NbTaV2O8 (Pm), +1.5% biaxial strain in the (001) plane, other dimensions held by MACE-MPA-0 (machine-learned potential) → energy relative to the unstrained structure 5.783 meV/atom, average in-plane stress (σ_xx + σ_yy)/2 (tensile > 0) 5.120 GPa
ordered Hf0.5Zr0.5O2 (I4_1/a), +0.8% axial strain in the [001] direction by optB88-vdW → computed VBM–CBM gap 4.37 eV
SnSi2Ge3 (P3m1), -1% axial strain in the [0001] direction by SevenNet-l3i5 (machine-learned potential) → cell volume per atom 24.1 Å³/atom
MoSnS2Se2 (P3m1) by rev-vdW-DF2 → ρ_calc 5.575 g cm⁻³, average nearest-neighbor distance ⟨d_NN⟩ 2.560 Å, a-axis lattice constant 3.553 Å, c lattice constant 23.80 Å, avg. NN distance at the Mo site (6 neighbors) 2.533 Å
lanthanum hexaboride (Pm-3m) by AM05 → cell volume per atom 10.1 Å³/atom; vs experimental value: volume = 10.26 Å³/atom (diffraction)
magnesium hafnate (R3c) by PBEsol → compression modulus 166 GPa
ordered W0.75Mo0.25SeTe (Pm), -1.2% axial strain in the [100] direction by rev-vdW-DF2 → energy relative to the unstrained structure 1.571 meV/atom, uniaxial stress (+ tensile, − compressive) -1.767 GPa
monoclinic InGaO3 (C2/m) by LDA → computed direct gap E_g,dir 1.516 eV; vs experimental value: band gap = 3.3 eV (β-Ga2O3 type, approximate)
PtAu (P-6m2), biaxial ε_∥ = +0.75%, (0001) plane by revPBE → cell volume per atom 17.3 Å³/atom
ordered W0.75Mo0.25Se2 (P-6m2), +3% axial strain in the [11-20] direction by rev-vdW-DF2 → m_h* (harmonic average over directions) 0.885 m₀, energy relative to the unstrained structure 9.202 meV/atom, uniaxial stress (+ tensile, − compressive) 4.683 GPa
SnGeSe2 (Cm) by LDA → formation energy -0.33 eV per atom
ordered AlTe0.25Se0.5S0.25, freestanding sheet, +4% in-plane uniaxial strain perpendicular to the shortest lattice vector by PBEsol (remark: without LO-TO splitting) → maximum zone-center phonon frequency (no LO-TO splitting) 449 cm^-1
half-Heusler YNiBi (F-43m) by PBE → computed VBM–CBM gap 0.23 eV
ordered RuGe0.25Si0.75 (R3), +1.2% axial strain in the [0001] direction by LDA → computed VBM–CBM gap 0.15 eV
TiSiC2 (P6_3mc) by PET-OMat-S (machine-learned potential) → compression modulus 180 GPa
HgSnSTe (Amm2) by rev-vdW-DF2 → ρ_calc 7.485 g cm⁻³, average nearest-neighbor distance ⟨d_NN⟩ 2.813 Å, a-axis lattice constant 4.176 Å, b 4.043 Å, c lattice constant 12.59 Å, Hg-site bond distance averaged over the first neighbor shell 2.700 Å